{"formula": "trigonal Hf2C", "sg": "P-3m1", "xc": "r²SCAN", "heat of formation [eV per atom]": -0.76}
{"formula": "hexagonal CaAs", "sg": "P63/mmc", "case": "NiAs-type before relaxation", "experiment": "CaAs (P-62m): volume = 26.39 Å³/atom (diffraction)", "xc": "DFT-LDA", "mean atomic volume [Å^3/atom]": 24.5}
{"formula": "rhombohedral BeCd3Te3S", "sg": "R3m", "xc": "TPSS", "me* [mₑ]": 0.13}
{"formula": "hexagonal U2Ni3Al", "sg": "P63/mmc", "case": "uniaxial strain ε = +2.4% along [11-20]", "xc": "r²SCAN", "remark": "doubtful", "total energy per atom referenced to zero strain [meV atom⁻¹]": 3.793, "longitudinal stress in uniaxial tension (+) or compression (−) [GPa]": 3.269}